Simulation summary

## antifluorite lithium telluride
r²SCAN results
m$_e$*: 0.35 m_0

## TiMoGe$_2$Si$_2$ in F222, #22
PET-MAD-S 1.6 (machine-learned potential) results
remark: without LO-TO splitting
highest-frequency Γ mode without LO–TO splitting: 363 cm^-1

## wurtzite zinc oxide in P6$_3$mc, #186, external pressure of 4 GPa
r²SCAN results
volume per atom: 12 Å³ per atom
experiment: ZnO (P63mc) at ambient pressure: volume = 11.90 Å³/atom (298 K, diffraction)

## α-Zr in P63/mmc
GGA-PBEsol results
c$_{13}$: 73.21 GPa
c$_{33}$: 172.9 GPa
c$_{44}$: 22.15 GPa
Hill-averaged Poisson ratio: 0.358
longitudinal acoustic velocity (polycrystalline average): 4.560 km s⁻¹
transverse acoustic velocity v$_T$ in polycrystalline form: 2.146 km s⁻¹
experiment: C13 = 65.88 GPa (hcp, single crystal, 298 K), C33 = 166 GPa (single crystal), C44 = 32.07 GPa (single crystal, 300 K), Poisson's ratio = 0.33 (hcp, polycrystal, 97.6% purity, textured), longitudinal speed of sound = 4.65 km/s (polycrystal, 293 K), transverse speed of sound = 2250 m/s, or 2.25 km/s (hexagonal, 298 K)